MS1 run on CaC2-type CeC2 (remark: doubtful: the average over energy may be far from the value at the Fermi level itself, and can even change the other way) finished: density of electronic states g(E) within roughly 0.2 eV on either side of the Fermi level = 1.252 states/eV per atom
r2SCAN+SOC run on Nb5Ge2Sb (space group Fmmm), cadmium on the antimony site (Cd_{Sb}), 1 out of 4 finished: density of electronic states g(E) within roughly 0.4 eV on either side of the Fermi level = 0.463 states/eV per atom
WC run on B20 PtAl (space group P213) finished: density of electronic states g(E) within roughly 0.4 eV on either side of the Fermi level = 0.236 states/eV per atom
OFR2 run on TaWCr2 (space group Fm-3m), vanadium on the chromium site, 1 out of 16 finished: density of electronic states g(E) within roughly 0.4 eV on either side of the Fermi level = 0.653 states/eV per atom
HSE06 hybrid DFT run on MgLaPdSi2 (space group I-4m2), neutral H interstitial, 25-atom cell, from the pure elements (remark: doubtful: it includes the strain energy of another functional's geometry) finished: energy of formation = 0.37 eV
r2SCAN meta-GGA run on Zr4GaSnC2 (space group P-6m2), (11-20) surface, 8.3 Å film finished: density of electronic states g(E) within roughly 0.2 eV on either side of the Fermi level = 0.549 states/eV per atom
r2SCAN meta-GGA run on (1 1 0)-oriented Ti4Ru5Sn surface (space group P4/mmm), 4.3 Å thick layer finished: WF = 4.54 eV
PBEsol+DMFT run on Mn3FeB4 (space group Pm) finished: highest long-lived on-site d-electron moment in the paramagnetic (PM) phase = 1.276 μB, largest equal-time local magnetic moment of any d shell = 2.255 μB, mass enhancement factor = 2.789
HSE06 hybrid DFT run on In2SnTe (space group I-42d), phosphorus on the tin site (P_{Sn}), 1 out of 8 finished: computed energy gap between occupied and unoccupied states = 0.000 eV
optPBE-vdW run on CaPd4Sn2 (space group I4/mcm), (101) surface, 8.7 Å film finished: density of electronic states g(E) within roughly 0.2 eV on either side of the Fermi level = 0.451 states/eV per atom
OFR2 run on Fe2B (space group I4/mcm) finished: density of electronic states g(E) within roughly 0.4 eV on either side of the Fermi level = 0.683 states/eV per atom, electron spin polarization in an energy window around E_F = -16.42 %, max. atomic spin moment m_s = 1.960 μB [lab value: ordered moment 1.9 μB (tetragonal CuAl2-type, for Fe)]
HSE12s run on (11-20)-oriented Rh2Sn3 surface (space group P63/mmc), 6.3 Å thick layer finished: density of electronic states g(E) within roughly 0.2 eV on either side of the Fermi level = 0.491 states/eV per atom
DFT (PBEsol) run on hexagonal Ni3N, zinc on the nickel site (Zn_{Ni}), 1 out of 18 finished: density of electronic states g(E) within roughly 0.4 eV on either side of the Fermi level = 0.575 states/eV per atom
DFT (PBEsol) run on CsKZnSn (space group Ama2) finished: electron effective mass m* = 0.67 mₑ
r2SCAN meta-GGA run on Na3InSb2 (space group P21/c), germanium on the antimony site (Ge_{Sb}) (site 3 of 4), 1 out of 16 (remark: doubtful) finished: computed maximum gap around the Fermi energy = 0.590 eV
PBEsol+DMFT run on Ti2NbCo (space group Cmmm) finished: highest long-lived on-site d-electron moment in the paramagnetic (PM) phase = 0.246 μB, largest equal-time local magnetic moment of any d shell = 1.758 μB, mass enhancement factor = 1.272
HSE06 hybrid DFT run on (11-20)-oriented YTlGeBr6 surface (space group P312), 7.2 Å thick layer finished: valence band maximum below the vacuum level = 7.32 eV
HSE06 hybrid DFT run on ZrNiSi2 (space group Cmcm), cobalt on the nickel site (Co_{Ni}), 1 out of 8 finished: energy of substitution = 0.46 eV
AM05 run on CoSn2 (space group I4/mcm), bismuth on the cobalt site (Bi_{Co}), 1 out of 8 finished: density of electronic states g(E) within roughly 0.4 eV on either side of the Fermi level = 0.650 states/eV per atom
SevenNet-0 (machine-learned potential) run on Sc5RhAu4 (space group P4/mmm), neutral vacant gold site (Va_{Au}) (14-fold site), 40-atom cell, chemical potentials of the pure elements finished: energy of formation = 1.55 eV
DFT-LDA run on Hg2GePbP4 (space group I-4) finished: E_f = 0.08 eV/atom
optB88-vdW run on (1 0 0)-oriented Ag8Cu surface (space group P-1), 9.4 Å thick layer (remark: doubtful: it includes the strain energy of another functional's geometry) finished: surface energy per unit area = 1.23 J/m^2
DFT (PBEsol) run on MgCd2Y3Cu3 (space group Amm2) finished: density of electronic states g(E) within roughly 0.4 eV on either side of the Fermi level = 0.746 states/eV per atom, highest Γ-point phonon frequency of the simulation cell = 253.6 cm^-1, ΔH_mix relative to MgYCu (P-62m) and CdYCu (P-62m) = -6.599 meV atom⁻¹
r2SCAN+rVV10 run on Ru2Co3 (space group Immm), (110) surface, 8.4 Å film finished: WF = 5.05 eV
r2SCAN meta-GGA run on CaIrPtSi2 (space group P4/nmm), neutral antisite platinum on the iridium sublattice (Pt_{Ir}), 30-atom cell, chemical potentials of the pure elements finished: energy of formation = -0.03 eV
DFT (PBEsol) run on BaCoAuP (space group P4/nmm) finished: magnetization M = 0.10 Bohr magnetons per atom
r2SCAN+rVV10 run on Ru2Co2PtAl5 (space group P4mm), neutral vacant aluminum site (Va_{Al}) (site 2 of 5), supercell of 40 atoms finished: density of electronic states g(E) within roughly 0.4 eV on either side of the Fermi level = 0.518 states/eV per atom, electron spin polarization in an energy window around E_F = -3.66 %, max. atomic spin moment m_s = 0.513 μB
DFT (PBEsol) run on (1 0 0)-oriented Sn2MnTe4 surface (space group C2/m), 13.5 Å thick layer finished: magnetization M = 0.54 Bohr magnetons per atom
r2SCANh run on Rb2Pt4Se3S3 (space group P1) finished: computed energy band gap = 1.81 eV
r2SCAN meta-GGA run on ordered Ge0.5Si4.5C (space group Pmm2), neutral vacant silicon site (Va_{Si}) (site 6 of 9), 48-atom cell, chemical potentials of the pure elements finished: energy of formation = 2.20 eV
HSE06 hybrid DFT run on Sc3Mo4 (space group I4/mmm) finished: density of electronic states g(E) within roughly 0.2 eV on either side of the Fermi level = 0.611 states/eV per atom
DFT (PBEsol) run on Ti3SnC (space group Cmcm) finished: density of electronic states g(E) within roughly 0.4 eV on either side of the Fermi level = 0.671 states/eV per atom